Computed values

rMS-RPBEl run on CrNbO3 in R-3, no. 148 finished: density of states within about 0.2 eV of the Fermi level = 0.391 states/eV per atom, spin polarisation near the Fermi level = 53.16 %, largest spin moment on one atom = 2.624 μB
DFT-PBEsol run on VPd3 in Pm-3m, no. 221, biaxially strained by -0.5% in the (001) plane finished: density of states within about 0.2 eV of the Fermi level = 1.159 states/eV per atom, spin polarisation near the Fermi level = 88.57 %, largest spin moment on one atom = 1.266 μB, energy relative to the unstrained cell = 0.752 meV/atom, mean in-plane stress, positive in tension = -1.454 GPa
rMS-RPBEl run on Ti5W4Al in P4/mmm, no. 123 finished: density of states within about 0.2 eV of the Fermi level = 1.218 states/eV per atom
DFT-r2SCAN run on WCr4Mo2 in R-3m, no. 166 finished: density of states within about 0.2 eV of the Fermi level = 0.609 states/eV per atom
DFT-PBEsol run on LaGa2 in P6/mmm, no. 191, in the CaGa2 lattice finished: density of states within about 0.2 eV of the Fermi level = 0.713 states/eV per atom, mean Fermi velocity = 4.074 10⁵ m/s
r²SCAN+D3(BJ) run on Nb2CSe2 in R-3m, no. 166, (0001)-plane biaxial strain: +2%, cell clamped out of plane (remark: doubtful: the average over energy may be far from the value at the Fermi level itself, and can even change the other way) finished: density of states within about 0.2 eV of the Fermi level = 0.241 states/eV per atom
OFR2 run on LaOs2Hg2C in P4/mmm, no. 123, in the LaOs2Zn2C lattice finished: density of states within about 0.2 eV of the Fermi level = 0.466 states/eV per atom
AM05 run on NbVRu3Si2 in R3m, +3% biaxial strain in the (0001) plane finished: density of states within about 0.2 eV of the Fermi level = 0.110 states/eV per atom
MN12-L run on 1T-PtSe2 finished: density of states within about 0.2 eV of the Fermi level = 0.061 states/eV per atom
LAK run on Pd3Au in Cmmm, no. 65 finished: density of states within about 0.2 eV of the Fermi level = 1.362 states/eV per atom, mean Fermi velocity = 2.758 10⁵ m/s
BLYP run on SrAu2GaAl in I-4m2, on the lattice of SrPt2GaAl finished: density of states within about 0.2 eV of the Fermi level = 0.480 states/eV per atom
MVS run on Co4PtPdNi2 in Cmmm, no. 65, at 10 GPa finished: density of states within about 0.2 eV of the Fermi level = 0.987 states/eV per atom, spin polarisation near the Fermi level = -74.78 %, largest spin moment on one atom = 1.986 μB
HISS run on A15 Mo3Si in Pm-3n, no. 223 finished: density of states within about 0.2 eV of the Fermi level = 0.342 states/eV per atom
DFT-PBEsol run on Ta3W3Ru2 in Immm, no. 71 finished: density of states within about 0.2 eV of the Fermi level = 1.002 states/eV per atom, shear modulus (Hill average) = 90.88 GPa, Young's modulus (Hill average) = 245.6 GPa, Poisson's ratio (Hill average) = 0.351, longitudinal speed of sound in a polycrystal = 4.824 km/s, transverse speed of sound in a polycrystal = 2.311 km/s
OFR2 run on HgO in I4/mmm finished: density of states within about 0.2 eV of the Fermi level = 0.393 states/eV per atom, mean Fermi velocity = 3.127 10⁵ m/s
LAK run on PdAs2O6 in P-31m, no. 162, biaxially strained by -1% in the (10-10) plane finished: density of states within about 0.2 eV of the Fermi level = 0.446 states/eV per atom
r²SCAN+SOC run on Sc4AgCu2Zn in R-3m, no. 166 finished: density of states within about 0.2 eV of the Fermi level = 0.668 states/eV per atom
DFT-r2SCAN run on Mn4Pt2CuAg in C222, no. 21, (001)-plane biaxial strain: +3%, cell clamped out of plane finished: density of states within about 0.2 eV of the Fermi level = 0.370 states/eV per atom, largest spin moment on one atom = 3.890 μB
BEEF-vdW run on TiCu5 in F-43m, no. 216, uniaxial strain ∥ [110]: +1% finished: density of states within about 0.2 eV of the Fermi level = 0.713 states/eV per atom, energy relative to the unstrained cell = 0.600 meV/atom, uniaxial stress, positive in tension = 1.543 GPa
mTASK run on CeSF in P4/nmm finished: density of states within about 0.2 eV of the Fermi level = 1.555 states/eV per atom, spin polarisation near the Fermi level = 99.85 %, largest spin moment on one atom = 0.957 μB
WC run on TiRh4Al5 in P4/mmm, no. 123 finished: density of states within about 0.2 eV of the Fermi level = 0.347 states/eV per atom
DFT-r2SCAN run on HgTe in P63/mmc (remark: doubtful: it relaxed to a cell whose proportions differ from the given one's by over 8%) finished: density of states within about 0.2 eV of the Fermi level = 0.385 states/eV per atom, mean Fermi velocity = 1.915 10⁵ m/s
DFT-HSE06 run on BaPbNCl in Pmm2, at 6 GPa finished: density of states within about 0.2 eV of the Fermi level = 0.171 states/eV per atom, mean Fermi velocity = 4.069 10⁵ m/s
LAK run on Y3Ni2Ag3 in P-62m, no. 189, biaxially strained by +2% in the (0001) plane (remark: doubtful: the average over energy may be far from the value at the Fermi level itself, and can even change the other way) finished: density of states within about 0.2 eV of the Fermi level = 0.727 states/eV per atom
DFT-PBEsol run on Sr2Cu3O5 in Cmmm, no. 65, uniaxial strain ∥ [100]: -1.6% finished: density of states within about 0.2 eV of the Fermi level = 0.309 states/eV per atom, energy relative to the unstrained cell = 2.099 meV/atom, uniaxial stress, positive in tension = -3.182 GPa
r²SCAN+rVV10 run on WIn2OF5 in I4mm, no. 107, at 3 GPa finished: density of states within about 0.2 eV of the Fermi level = 0.601 states/eV per atom
DFT-HSE06 run on MnOs6Ga in P-6m2, no. 187 finished: density of states within about 0.2 eV of the Fermi level = 0.769 states/eV per atom
DFT-r2SCAN run on Ti4MoSi3 in Cmmm, no. 65, at 8 GPa finished: density of states within about 0.2 eV of the Fermi level = 0.788 states/eV per atom
HSE06+D3(BJ) run on Hf3Te2 in I4/mmm, +2.4% biaxial strain in the (001) plane finished: density of states within about 0.2 eV of the Fermi level = 0.356 states/eV per atom, energy relative to the unstrained cell = 21.14 meV/atom, mean in-plane stress, positive in tension = 5.743 GPa
DFT-PBEsol run on Fe2Au6Li in C2/m, no. 12 finished: density of states within about 0.2 eV of the Fermi level = 0.744 states/eV per atom, spin polarisation near the Fermi level = -64.52 %, largest spin moment on one atom = 3.042 μB
DFT-PBEsol run on Co2RuNi2Al5 in P4mm, no. 99, uniaxial strain ∥ [001]: -3% finished: density of states within about 0.2 eV of the Fermi level = 0.422 states/eV per atom, spin polarisation near the Fermi level = -0.48 %, largest spin moment on one atom = 0.289 μB, energy relative to the unstrained cell = 9.377 meV/atom, uniaxial stress, positive in tension = -8.746 GPa
vdW-DF-C09 run on SrRuO3 in Imma, no. 74, biaxially strained by +2% in the (010) plane finished: density of states within about 0.2 eV of the Fermi level = 0.527 states/eV per atom, spin polarisation near the Fermi level = -17.14 %, largest spin moment on one atom = 1.195 μB; vs experiment: SrRuO3 (Pnma): ordered moment = 1.4 μB (for Ru, at a low temperature, by neutron diffraction, on a powder)